TlCu(SO4)(OH) (P21/m): theory against experiment

Volume
- calculated, r2SCAN+rVV10: 12.52 Å³/atom
- calculated, r2SCAN+U+rVV10: 12.51 Å³/atom
- lab: 12.96 Å³/atom (diffraction)